Within DFT-PBE, L10 AuCu (P4/mmm) is found to have a volume of 15.0 Å³ per atom. Experiment gives it a volume of 14.39 Å³/atom (diffraction).
Within PET-OMAD-S (machine-learned potential), Hf2Si2SeS (P4mm) is found to have a bulk modulus of 128 GPa.
Within HSE03, the (010) facet of SiGe (No. 44) (hydrogen-terminated film, 17.8 Å thick) is found to have a calculated electronic band gap of 1.31 eV. As measured, Si0.5Ge0.5 (alloy, amorphous) has an optical gap of 1.45 eV (film, hydrogenated a-Si,Ge:H, about 50 at.% Ge, glow discharge, Tauc plot).
W$_{2}$MoS$_{5}$Se (No. 8) was studied in SevenNet-0+D3(BJ) (machine-learned potential), where its volume equals 17.7 Å³ per atom.
hcp Ti was studied in DFT-PBE, where its N(E) within ~0.2 eV of E$_{F}$ equals 1.092 states/eV per atom and its average v$_{F}$ equals 2.566 10⁵ m/s.
Within DFT-PBE, AgCuIn$_{4}$ (No. 97) (remark: doubtful: it includes the strain energy of another functional's geometry) is found to have an enthalpy of formation of 0.04 eV/atom.
The (110) facet of Pd$_{2}$Ni$_{3}$ (No. 139) (d$_{slab}$ = 5.7 Å) was studied in MEAM (force field), where its surface energy per unit area equals 1.78 J/m².
Within optB88-vdW, Pb on the Al site (Pb$_\text{Al}$) (next to 9 Al and 5 Ru) in Ru$_{2}$Al$_{3}$ (No. 139) (site fraction 1/15) (remark: doubtful: it includes the strain energy of another functional's geometry) is found to have a substitutional energy of 3.18 eV.